crystal, symmetry, case, functional, theoretical smallest direct gap [eV], lab value
SrSn₃O₄, -, isolated sheet, hybrid DFT (HSE06), 2.277, -
ordered Ga₀.₂₅Al₀.₇₅N, No. 215, (001) plane strained biaxially by +1%, DFT (r2SCAN), 3.876, "Ga0.25Al0.75N (alloy, P63mc): band gap = 5.2 eV (film, doped, 295 K, photoluminescence)"
titanium(IV) oxide, No. 62, (010) plane strained biaxially by +2%, r2SCAN0, 5.709, "unstrained TiO2 (anatase, I41/amd): smallest direct gap = 3.98 eV (experiment quoted from earlier work)"
SrSc2TiO6, Pmc21, -, WC, 2.381, -
MgO, F-43m, -, GW (G0W0@LDA), 6.131, MgO (Fm-3m): band gap = 7.8 eV (direct)
zinc-blende InP, F-43m, +1.6% uniaxial strain along [001], GW (G0W0@PBE), 1.099, "unstrained InP (sphalerite, F-43m): band gap = 1.35 eV (at Γ)"
cubic potassium metatantalate, -, -, GW (G0W0@LDA), 4.313, "smallest direct gap = 4.15 eV (295 K, spectroscopic ellipsometry)"
GeSi₁₁, No. 5, -, GFN1-xTB (tight binding), 0.510, -
ordered Ga₀.₃₇₅Al₀.₆₂₅N, No. 156, "P3m1 configuration, 25% heteroatomic pairs", HSE06@PBE, 4.240, -
Mo2S2SeTe, P3m1, -3% biaxial strain in the (0001) plane, DFT (LDA), 1.034, -
Pb₂SnTiO₆, No. 99, "(001) plane strained biaxially by +2%, remaining dimensions unchanged", DFT-PBE, 2.142, -
TaIrO₄, No. 14, -, HSE06@PBE, 2.059, -